DFT results

## In5GaN6 (Cm), +1.6% uniaxial strain along [001]
GGA-PBEsol results
remark: doubtful: the gap is so narrow that the bands may be crossed or inverted
calculated minimum direct band gap: 0.063 eV

## BSb, freestanding sheet
r²SCAN+D3(BJ) results
electron affinity (EA): 4.2 eV

## HfSe2O6 (P2_1/c)
GGA-PBE results
mean bond length between the Hf site and its 6 nearest neighbours: 2.086 Å

## ordered Mg0.4Cd0.6O (Imm2)
optB88-vdW results
formation energy per atom: -1.9 eV/atom

## marshite (CuI)
r²SCAN results
calculated band gap: 1.8 eV
experimental value: band gap 3.1 eV (zincblende)

## ScSn3Si4 (Pm-3m), -0.75% biaxial strain in the (001) plane
PET-OMat-S (machine-learned potential) results
mean atomic volume: 22 Å3/atom

## Hf4ZrC2N3 (Imm2)
TPSS results
remark: doubtful: it includes the strain energy of another functional's geometry
formation energy per atom: -1.6 eV/atom

## NaH2AlCO5 (Imma)
MACE-MPA-0 (machine-learned potential) results
formation energy per atom: -2.0 eV/atom
experimental value: formation enthalpy -1964 kJ/mol (dawsonite, 298.15 K)

## Ga2Al3Sb4As (R3m)
PET-OMAD-S (machine-learned potential) results
formation energy per atom: -0.2 eV/atom

## Pt3Cu (P-6m2)
GGA-PBEsol results
resistivity–mean free path product in the basal plane: 4.809 10⁻¹⁶ Ω m²
c-axis resistivity scaling figure of merit (ρ0λ): 8.289 10⁻¹⁶ Ω m²

## CsCl-type NiAl
GGA-PBEsol results
DOS near EF (about ±0.2 eV): 0.419 states/eV per atom
average vF: 7.262 10⁵ m/s
Voigt–Reuss–Hill shear modulus: 78.31 GPa
E_VRH: 203.7 GPa
stiffness matrix element C11: 219.7 GPa
stiffness matrix element C12: 145.9 GPa
experimental value: shear modulus 71.5 GPa (polycrystal, 295 K), Young's modulus 188 GPa, C11 204.6 GPa (single crystal), C12 143.2 GPa (B2)

## LiCl (P6_3mc), +3% shear strain between [0001] and [11-20]
PET-MAD-S 1.6 (machine-learned potential) results
strain energy: 0.478 meV per atom
shear stress τ: 0.241 GPa

## InSb3Se2Te4 (Cm)
PBE+D3(BJ) results
mean atomic volume: 29 Å3/atom

## NaNbO3 (Amm2), -3% uniaxial strain along [010]
HSE06@PBE results
calculated minimum direct band gap: 4.747 eV
experimental value: unstrained NaNbO3 (Pbcm): smallest direct gap 4.45 eV (295 K, spectroscopic ellipsometry)

## LuAg2NiO4 (C2/m)
SevenNet-0 (machine-learned potential) results
bulk modulus K: 102 GPa

## ordered AlSb0.25P0.75 (P-43m)
PET-MAD-S 1.6 (machine-learned potential) results
bulk modulus K: 68 GPa